1. La2RuVO6 (P4/mmm), at 7.5 GPa: WC spin polarization ratio near the Fermi energy 59.08 %
2. TaNbC2 (P3m1), on the lattice of TaNbN2: PBE computed energy gap 0.00 eV
3. CuNb (P4/mmm): PBEsol density of states N(E) averaged over approximately EF ± 0.2 eV 0.836 states/eV per atom, average band velocity magnitude at EF 5.438 10⁵ m/s, modulus of rigidity (Hill average) 58.24 GPa, VRH-averaged elastic modulus E 157.9 GPa, elastic stiffness constant C11 263.1 GPa, elastic stiffness constant C12 142.3 GPa
4. MnTl₂GeTe₄ (I4̄2m), +2.4% biaxial strain in the (001) plane: SevenNet-0 (machine-learned potential) volume 33.5 Å3/atom; vs observed: unstrained MnTl2GeTe4 (I-42m): volume 30.70 Å³/atom (175 K, diffraction)
5. K2TaNbO6 (R3m), -4.5% biaxial strain in the (11-20) plane, other dimensions held: PBE0@PBE computed Eg^dir 4.506 eV
6. TiWN₂ (P3̄m1), on the lattice of WMoN2: PBEsol average nearest-neighbor distance 2.157 Å, average distance from the Ti site to its 6 nearest neighbors 2.146 Å
7. AlCuHf (F4̄3m): PBEsol (remark: without LO-TO splitting) maximum zone-center phonon frequency (no LO-TO splitting) 297 cm^-1
8. Sn₇Si (P3m1), +0.75% biaxial strain in the (10-10) plane: PBE0 (remark: doubtful: the step to a band edge, which was taken from another method's bands, may not hold here) computed energy gap 0.19 eV
9. Cd₂Mg₅O₇ (I4/mmm), -3% biaxial strain in the (001) plane: PBE out-of-plane strain normal to (001) 2.975 %
10. NiCoNa₂O₄ (P3̄m1): PBEsol a 2.914 Å, c-axis lattice parameter 10.39 Å, theoretical density 4.948 g cm⁻³, average nearest-neighbor distance 2.041 Å, distance from oxygen to the closest atom in its first coordination shell 1.932 Å, longest O–neighbour distance in the first coordination sphere 1.955 Å
11. BiCuH₄ (Cmmm), at 1 GPa: PBE+D3(BJ) a 6.189 Å, unit-cell parameter b 6.827 Å, c-axis lattice parameter 3.056 Å, theoretical density 7.114 g cm⁻³, average nearest-neighbor distance 1.765 Å, distance from hydrogen to the closest atom in its first coordination shell 1.615 Å
12. GaInN₂ (P3m1), +1.5% biaxial strain in the (0001) plane: HSE06@PBE computed energy gap 1.45 eV; vs observed: In0.5Ga0.5N (alloy, wurtzite, P63mc): band gap 1.75 eV (film, 295 K, optical absorption)
13. FeSiAs (F4̄3m): PBE density of states N(E) averaged over approximately EF ± 0.2 eV 0.778 states/eV per atom, average band velocity magnitude at EF 3.422 10⁵ m/s
14. TaNbP2 (Imm2), +1.2% biaxial strain in the (010) plane: SevenNet-0 (machine-learned potential) (remark: without LO-TO splitting) maximum zone-center phonon frequency (no LO-TO splitting) 312 cm^-1
15. AlGaCu₂O₄ (P3̄m1), +2.4% biaxial strain in the (0001) plane: HSE06 computed energy gap 2.78 eV; vs observed: unstrained CuAl0.5Ga0.5O2 (alloy, R-3m): band gap 2.84 eV (optical absorption)
16. AlCd₃ (P4/mmm), on the lattice of Ga3Al: PBE (remark: doubtful) lowest optical-branch frequency at the BZ center (negative for an imaginary mode) 61.89 cm^-1